BiIn2SbTe6 [Cm]; PBE+D3(BJ); formation energy: -0.20 eV/atom
orthorhombic ordered In0.25Ga0.75As0.5Sb0.5 [Fmm2, No. 42]; DFT (PBE); formation energy: -0.20 eV/atom
orthorhombic IrRu2Fe6Ni3 [Cmmm, No. 65]; DFT (PBEsol); formation energy: 0.13 eV/atom
monoclinic ordered Sn0.5Ge0.5Se2 [C2/m, No. 12], free-standing 2D crystal, 1 layer; PET-OMAD-S+D3(BJ) (machine-learned potential); formation energy: -0.11 eV/atom
monoclinic ordered Ge0.5Sn0.5O2 [P21/c, No. 14]; MS2 (remark: doubtful: it includes the strain energy of another functional's geometry); formation energy: -1.84 eV/atom
cubic tin(IV) sulfide [Pa-3, No. 205]; SevenNet-0+D3(BJ) (machine-learned potential); formation energy: -0.33 eV/atom; vs lab value: SnS2 (P-3m1): formation enthalpy -153.6 kJ/mol (298 K)
cubic Li4NaAg3S4 [P-43m, No. 215]; r2SCAN meta-GGA (remark: doubtful: it includes the strain energy of another functional's geometry); formation energy: -0.91 eV/atom
orthorhombic ordered Zr0.5Ti0.5Si2 [Amm2, No. 38]; AM05 (remark: doubtful: it includes the strain energy of another functional's geometry); formation energy: -0.74 eV/atom
wittichenite Cu3BiS3; MACE-MPA-0 (machine-learned potential); formation energy: -0.22 eV/atom; vs lab value: formation enthalpy -210 kJ/mol (at 298 K, by electromotive force measurements)
In3Ga3S2Se4 [Cm]; PBE+D3(BJ); formation energy: -0.55 eV/atom
tetragonal ordered Zr0.2Ti0.8N [I4/mmm, No. 139]; PET-MAD-S 1.6 (machine-learned potential); formation energy: -1.94 eV/atom
monoclinic HfSn3S8 [C2/m, No. 12], free-standing 2D crystal, 1 layer; PBE+D3(BJ); formation energy: -0.73 eV/atom
orthorhombic HfWO4 [Pmmm, No. 47]; WC; formation energy: -2.68 eV/atom
Hf2Ta3 [C2/m]; MS2 (remark: doubtful: it includes the strain energy of another functional's geometry); formation energy: 0.12 eV/atom
orthorhombic InGaO3 [Pna21, No. 33]; PBE+D3(BJ) (remark: doubtful: it includes the strain energy of another functional's geometry); formation energy: -1.73 eV/atom
InAlGa2As2Sb2 [Pm]; DFT (PBEsol); formation energy: -0.17 eV/atom